| Crystal | Symmetry | Case | Theory | Remark | Result | experimental value |
|---|---|---|---|---|---|---|
| tetragonal praseodymium iron phosphide (PrFe₂P₂) | I4/mmm | - | r²SCAN | - | formation energy -0.87 eV/atom | - |
| YOsSi | P4/nmm | - | r²SCAN | - | computed band gap 0.00 eV | - |
| rhombohedral KB₃Cl₃ | R3̄ | - | r²SCAN | - | formation energy -0.97 eV/atom | - |
| tetragonal Na-Ga compound NaGa₄ | I4/mmm | (101) facet | r²SCAN | - | work function 3.28 eV | - |
| Ba3Pd8 | R3m | - | BEEF-vdW | - | density 8.24 g/cm³; states at Fermi level 0.82 per eV per atom | - |
| hexagonal zirconium iron arsenide (ZrFeAs) | P6̄2m | - | r²SCAN | - | net magnetic moment 0.00 μB/atom | - |
| monoclinic lithium technetium oxide (Li₅TcO₆) | C2/m | - | r2SCAN+rVV10 | - | volume 8.3 Å³/atom | - |
| SiGe:Ga (5% Ge, N_Ga = 10^19.55 cm⁻³, T_growth = 575 °C) | - | - | r2SCAN | in holes, at the solubility limit | log10 of the doping limit per cm³ 19.42 | - |
| Hg recoil in GaAs under −2.5% strain | - | - | PBEsol Born-Oppenheimer dynamics | - | displacement threshold 6.12 eV | - |
| orthorhombic rubidium zirconium oxide (Rb₂ZrO₃) | Cmce | - | r²SCAN | - | density 3.88 g/cm³; energy above competing phases 91 meV/atom; cohesive energy 5.19 eV/atom | - |
| orthorhombic Y-Pt compound YPt | Cmcm | - | r²SCAN | - | volume 22.1 Å³/atom | - |
| tetragonal europium ruthenium phosphide (EuRu₂P₂) | I4/mmm | - | r²SCAN | - | formation energy -1.08 eV/atom | - |
| Na2CeO3 | C2/m | - | r2SCAN+rVV10 | - | volume 14.0 Å³/atom | - |
| tetragonal Pr-Sc-Pt compound PrScPt | I4/mmm | - | r²SCAN | 4f levels left out | computed band gap 0.00 eV | - |
| KLa2PTe2 | P-3m1 | - | HSE06 | - | computed band gap 1.14 eV | - |
| tetragonal Tm-Pd-Pb compound Tm₅Pd₂Pb | I4/mcm | - | r²SCAN | - | volume 24.7 Å³/atom | - |
| tetragonal Gd-Y-Cd compound GdY₂Cd₃ | P4/mmm | - | two-component LDA | - | positron lifetime in the perfect crystal 189 ps | - |
| hexagonal Cs-La-Au compound CsLaAu₄ | P6/mmm | - | r²SCAN | - | volume 29.5 Å³/atom | - |
| rhombohedral samarium scandium oxide (SmScO₃) | R3̄c | - | r²SCAN | 4f levels left out | computed band gap 4.44 eV | SmScO3 (Pnma): band gap = 5.55 eV (film, ellipsometry) |
| L12 Co₃Cr | - | (110) facet | PBE | - | surface energy 2.76 J/m2 | - |
| rhombohedral Pb₃ZnW₃O₁₄H₂ | R3̄m | - | r²SCAN | - | net magnetic moment 0.00 μB/atom | - |
| orthorhombic Ac-Ru-In compound Ac₂RuIn | Pmmn | - | r²SCAN | - | formation energy -0.33 eV/atom | - |
| tetragonal barium copper oxide (Ba₂CuO₄) | I4/mmm | - | r²SCAN | - | volume 14.8 Å³/atom | - |
| triclinic silver chromium oxide (Ag₂Cr₂O₇) | P1̄ | - | r2SCAN+U | - | density 4.74 g/cm³; energy above competing phases -8 meV/atom | density = 4.77 g/cm³ (298 K) |
| RbLiO | Cmce | - | HSE06 | - | computed least direct gap 3.95 eV | - |
| Cu3Se2 | P-421m | (001) surface | learned potential, on a structure that it relaxed and DFT didn't | - | adsorption energy of H by a learned potential, which relaxed the structure 0.29 eV; adsorption energy of CH3 by a learned potential, which relaxed the structure 0.78 eV; adsorption energy of H less that of CH3 by a learned potential, which relaxed the structure -0.50 eV | - |
| trigonal barium bismuth oxide (BaBi₂O₆) | P3̄1m | - | optB86b-vdW | - | volume 17.6 Å³/atom | - |
| monoclinic iridium boride (IrB₂) | C2/m | - | r2SCAN+rVV10 | - | net magnetic moment 0.00 μB/atom | - |
| rhombohedral YCaOF₃ | R3m | - | r²SCAN | - | net magnetic moment 0.00 μB/atom | - |
| tetragonal HfAsSe | P4/nmm | (001) facet | r2SCAN+rVV10 | - | surface energy 0.54 J/m2 | - |
| tetragonal uranium nickel silicide (UNi₁₀Si₂) | P4/nmm | - | r²SCAN | - | largest atomic moment 1.60 μB; magnetisation 0.00 T; size of the spin polarisation at Fermi level 0.0 %; lead of parallel spins over the best other order -28 meV per magnetic atom | - |
| tetragonal MgK₂SiTe₄ | I4̄2m | - | r²SCAN | - | computed least direct gap 1.63 eV | - |